hexagonal Sr3PtIn3Sn2 (P-62m), ε_[0001] = +0.5%, uniaxial / PBEsol / DOS within ~0.2 eV of EF: 0.380 states/eV per atom / strain energy per atom: 0.162 meV per atom / stress along the uniaxial loading direction (positive for tension): 0.376 GPa
tetragonal BaLi2GeS4 (I-42m) / PBEsol / calculated bandgap energy: 1.99 eV; vs measured: band gap = 3.66 eV (powder)
C14H10 (P21) / SOGGA (remark: doubtful) / me*: 3.17 m₀
orthorhombic Mg2GeO4 (Cmc21), cell parameters taken from Mg2SiO4 / PBEsol / me*: 0.36 m₀
Nb2MnPd9 (P4/mmm) / HSE06 / volume per atom: 15.2 Å³/atom
anti-CdCl2-type Cs2O, biaxially strained by +3% in the (0001) plane, cell otherwise fixed / PET-OMat-S (machine-learned potential) / strain energy per atom: 4.841 meV per atom / avg. in-plane stress (+ = tension): 0.692 GPa
α-KrF2 / SevenNet-l3i5+D3(BJ) (machine-learned potential) (remark: without LO-TO splitting) / maximum zone-center phonon frequency (no LO-TO splitting): 476 1/cm
monoclinic C3H6S (P21/c), pressurized to 3 GPa / rVV10 / cell length a: 9.359 Å / c-axis length: 9.621 Å / theoretical density: 1.488 g/cm^3 / average nearest-neighbor distance: 1.152 Å / shortest C nearest-neighbour distance: 1.095 Å / distance from C to its farthest first-shell neighbor: 1.104 Å
orthorhombic Zn8SeTe7 (Pmm2) / r²SCAN / bulk modulus: 51 GPa
cubic Ag2HfSeO6 (Fm-3m) / PBEsol (remark: doubtful: two programs disagree under PBEsol) / ΔHf: -1.19 eV per atom
Ti3Cu4SiGe (P-62m) / r²SCAN / volume per atom: 13.8 Å³/atom
tetragonal XeF4 (I4/m) / r²SCAN+D3(BJ) / volume per atom: 15.6 Å³/atom
tetragonal Co2Pt3Ni2 (I4mm), ε_[110] = +1.2%, uniaxial / SOGGA / net spin moment: 0.85 Bohr magnetons per atom
CH6BF4N3 (R3m), at 3 GPa / r²SCAN+D3(BJ) / lowest zone-center optical phonon frequency (negative if imaginary): -30.75 1/cm
hexagonal PuIn2 (P6/mmm) / HSE06 (remark: not the ground state; doubtful: it relaxed to a cell whose proportions differ from the given one's by over 8%) / net spin moment: 1.95 Bohr magnetons per atom
triclinic C5H12Cl2N4OZn (P-1) / rVV10 (remark: doubtful) / me*: 2.92 m₀
orthorhombic Th4N2As2SO (C222) / HSE06 / ΔHf: -1.90 eV per atom
tetragonal ZrGeO4 (I41/amd) / r²SCAN (remark: without LO-TO splitting) / maximum zone-center phonon frequency (no LO-TO splitting): 909 1/cm; vs measured: ZrGeO4 (I41/a): highest zone-centre phonon = 802 cm⁻¹ (powder, Raman spectroscopy)
C2H6Hg (P21/c) / HSE06+D3 / volume per atom: 11.2 Å³/atom
tetragonal HfCu2Zn (P4/mmm), cell parameters taken from TiCu2Zn / r²SCAN / lowest zone-center optical phonon frequency (negative if imaginary): 127.0 1/cm
Rb2Cu2TiS4 (P42/mcm), +0.5% biaxial strain in the (001) plane / HSE06 / calculated minimum direct energy gap: 3.019 eV
trigonal MoCo3Si5 (P3m1) / r²SCAN / bulk modulus: 202 GPa
cubic TaCoNiTi (F-43m) / r²SCAN+SOC / DOS within ~0.2 eV of EF: 0.925 states/eV per atom / largest atomic spin magnetic moment: 1.632 μB / magnitude of the largest atomic orbital magnetic moment: 0.065 μB
ZrV2WN2 (Pmma) / HSE12s / calculated bandgap energy: 0.00 eV
Ca2MgSi2S7 (P-421m) / r²SCAN / calculated minimum direct energy gap: 3.637 eV
tetragonal LaCu6As2 (P4/mmm) / mBEEF / DOS within ~0.2 eV of EF: 0.329 states/eV per atom
monoclinic C10H10Br2O2 (Cc) / PET-OMAD-S+D3(BJ) (machine-learned potential) / volume per atom: 10.6 Å³/atom; vs measured: volume = 11.84 Å³/atom (295 K, diffraction)
cubic double perovskite Ba2UZnO6, (001)-plane biaxial strain: +3% / SevenNet-0 (machine-learned potential) / volume per atom: 15.7 Å³/atom
chalcopyrite AgGaS2, (100)-plane biaxial strain: +1.2% / HSE06 / me*: 0.19 m₀
monoclinic SnZnO2 (P21/m) / r²SCAN+D3(BJ) / ΔHf: -1.38 eV per atom
C6H4Br2O2S (Pc), -2% biaxial strain in the (001) plane / DD-r²SCANH / calculated bandgap energy: 5.47 eV
tetragonal InAlS2 (I4/mcm) / PET-OMAD-S (machine-learned potential) (remark: doubtful: it includes the strain energy of another functional's geometry) / ΔHf: -0.84 eV per atom